First-principles data

With r²SCAN, we obtain for KLi2F3 in Cmc21 a volume per atom of 13 Å^3/atom.

With r²SCAN+U, we obtain for KFe2O3 in Cm, #8 a volume per atom of 12 Å^3/atom.

With r²SCAN, we obtain for Ba3Pt in P63/mmc, #194 a mass per unit volume of 4.90 g/cm3 and a cohesive energy (E_coh) of 3.46 eV per atom.

With r²SCAN, we obtain for Ac3Bi2Sb in P4/nmm, #129 a mass per unit volume of 8.34 g/cm3, a formation energy ΔE_cp relative to the most competing phases of 1 meV atom⁻¹, a cohesive energy (E_coh) of 4.32 eV per atom and a N(E_F) of 0.021 per eV per atom.

With r²SCAN, we obtain for CsNaAg2F5 in P4/mmm, #123 a ΔE_f of -2.0 eV per atom.

When ScVO4 (I41/amd) is measured, the volume is 11.79 Å³/atom (296 K, diffraction). Calculations on ScVO4 in P2/c with r²SCAN yield a volume per atom of 10 Å^3/atom.

Calculations on Li4ZnBeO4 in C2, #5 with r²SCAN yield a mass per unit volume of 3.05 g/cm3 and a cohesive energy (E_coh) of 4.35 eV per atom.

With r²SCAN, we obtain for Ti2SnB in Cmcm, #63 a ΔE_f of -0.5 eV per atom.

Calculations on Cs4Ni2O5 in C2/m, #12 with r²SCAN yield a maximum local moment m_max of 1.56 μB, a spontaneous magnetization of 0.00 T and a lowest energy among non-FM spin configurations, referenced to FM of -208.3 meV per magnetic atom.

With r²SCAN, we obtain for K2HP3O9 in P1, #1 a magnetic moment of 0.0 μB/atom.

Calculations on Ba2AgO2Cl in R-3m, #166 with DD-r²SCANH with spin-orbit coupling yield a smallest vertical gap relative to the band gap E_g, both from DD-r2SCANH of 0.02 eV.

With r²SCAN+D4, we obtain for LiRhH8 in I-4, #82 a computed smallest direct band-gap energy E_g,dir of 5.33 eV.

Calculations on Be2BPO6 in P21, #4 with r²SCAN yield a mass per unit volume of 3.09 g/cm3, a formation energy ΔE_cp relative to the most competing phases of 121 meV atom⁻¹ and a cohesive energy (E_coh) of 6.00 eV per atom.

With r²SCAN+rVV10, we obtain for Rb2BaCaBr6 in P21/c, #14 a computed smallest direct band-gap energy E_g,dir of 5.25 eV.

Calculations on Y2MnFe3S6 in C2/m with r²SCAN yield a maximum local moment m_max of 4.29 μB, a spontaneous magnetization of 0.00 T and a lowest energy among non-FM spin configurations, referenced to FM of -22 meV per magnetic atom.

Calculations on CsSnF3 in R3m, #160 with HSE06 yield a computed smallest direct band-gap energy E_g,dir of 4.26 eV.

With r²SCAN+U, we obtain for RbCrF4 in P4/mbm, #127 a computed band gap of 3.2 eV.

With r²SCAN+rVV10, we obtain for KI3 in Pnma a volume per atom of 41 Å^3/atom.

Calculations on LaPtBr in P21/c with PBE yield a volume per atom of 28 Å^3/atom.

Calculations on C3N in R-3m with r²SCAN yield a mass per unit volume of 2.39 g/cm3, a formation energy ΔE_cp relative to the most competing phases of 241 meV atom⁻¹, a cohesive energy (E_coh) of 6.67 eV per atom and a N(E_F) of 0.028 per eV per atom.

Calculations on W3Cr in Pm-3n, #223 with PBE yield a mass per unit volume of 16.44 g/cm3, a formation energy ΔE_cp relative to the most competing phases of 106 meV atom⁻¹, a cohesive energy (E_coh) of 7.22 eV per atom and a N(E_F) of 0.38 per eV per atom.

Experimentally, BaF2 (Pnma) has a bulk modulus of 51 GPa (PbCl2 type). With r²SCAN+rVV10, we obtain for orthorhombic BaF2 a bulk modulus B_0 of 66 GPa.

With r²SCAN+rVV10, we obtain for AgCu(CN)2 in R-3m, #166 a ΔE_f of 0.4 eV per atom.

Calculations on YAlWO6 in P312, #149 with HSE06 yield a computed band gap of 4.5 eV.